Al₂PSb in P3m1, trigonal, under an applied pressure of 3 GPa by PBEsol -> average volume per atom 23.5 Å3/atom
BaCaCu₂O₄ in Amm2, orthorhombic by PET-OMAD-S (machine-learned potential) -> average volume per atom 14.4 Å3/atom
Ge₂Si₃ in R3̄m, rhombohedral, +4.5% (112̄0) biaxial strain by LAK -> average volume per atom 23.5 Å3/atom
SnGe3 in R3m, -1% biaxial strain in the (11-20) plane by GFN1-xTB (tight binding) -> average volume per atom 25.9 Å3/atom
fcc aluminium, -1% (001) biaxial strain by PBEsol -> average volume per atom 15.9 Å3/atom; vs lab value: unstrained Al (Fm-3m): volume 16.41 Å³/atom (diffraction)
RuFe₃Si₄ in R3, rhombohedral, +1% (0001) biaxial strain by PET-OMat-S (machine-learned potential) -> average volume per atom 11.8 Å3/atom
titanium orthosilicate in Cmmm, orthorhombic, +1.6% [100] uniaxial strain by MACE-MPA-0 (machine-learned potential) -> average volume per atom 9.4 Å3/atom
alpha-cristobalite silicon(IV) oxide in P4₁2₁2, tetragonal, +2% [001] uniaxial strain by non-SCC DFTB (tight binding) -> average volume per atom 13.9 Å3/atom; vs lab value: unstrained SiO2 (P41212): volume 14.36 Å³/atom (301 K, diffraction)
MgGa₅P₄ in R3m, rhombohedral by SevenNet-0 (machine-learned potential) -> average volume per atom 22.3 Å3/atom
HfNbO₄ in P4̄m2, tetragonal, under an applied pressure of 10 GPa by PBEsol -> average volume per atom 10.1 Å3/atom
Ge₃Si in P3m1, trigonal, -1.5% (0001) biaxial strain by SevenNet-0 (machine-learned potential) -> average volume per atom 22.3 Å3/atom
ε-Cu₃Sn in Pmmn, orthorhombic, -1.2% (001) biaxial strain by PBEsol -> average volume per atom 13.8 Å3/atom; vs lab value: unstrained Cu3Sn (Pmmn): volume 14.05 Å³/atom (diffraction)
zincite (zinc monoxide), +2% [0001] uniaxial strain by revPBE+D3(BJ) -> average volume per atom 12.3 Å3/atom; vs lab value: unstrained ZnO (P63mc): volume 11.90 Å³/atom (293 K, diffraction)
Ga₄AlP₅ in R3m, rhombohedral, -2.25% (0001) biaxial strain by GFN1-xTB (tight binding) -> average volume per atom 21.5 Å3/atom
Ti₃ZrNb₂N₆ in P3m1, trigonal, under an applied pressure of 12 GPa by r2SCAN -> average volume per atom 10.0 Å3/atom
AuCu2 in P-3m1 by PBEsol -> average volume per atom 13.6 Å3/atom
Ti₃Co₃Ge₂Si in P6̄, hexagonal, under an applied pressure of 8 GPa by PBEsol -> average volume per atom 12.5 Å3/atom
CrTi₂ZrN₄ in P2/m, monoclinic by PBEsol -> average volume per atom 9.7 Å3/atom
In8PAs7 in I-42m by MACE-MPA-0 (machine-learned potential) -> average volume per atom 29.3 Å3/atom
NbNiSi in F4̄3m, cubic by PBE -> average volume per atom 15.2 Å3/atom
Ni₄GeSi₃ in Pm, monoclinic by PBE -> average volume per atom 12.6 Å3/atom
Zr₃MoSe₄Te₄ in P3m1, trigonal by rev-vdW-DF2 -> average volume per atom 26.3 Å3/atom
ScSbSTe₂ in R3m, rhombohedral by optB88-vdW -> average volume per atom 28.5 Å3/atom
Mg₄InFeO₇ in P6₃/mmc, hexagonal by PBE+U -> average volume per atom 12.3 Å3/atom